Simulation summary

DFT-PBEsol run on AuCuI₂ (space group R3m) finished: mean atomic volume = 29.7 A^3/atom
PET-MAD-S 1.6+D3(BJ) (machine-learned potential) run on β-GaSe (space group P63/mmc), -2.25% biaxial strain in the (0001) plane finished: mean atomic volume = 23.6 A^3/atom; vs experimental value: unstrained GaSe (P63/mmc): volume = 24.13 Å³/atom (diffraction)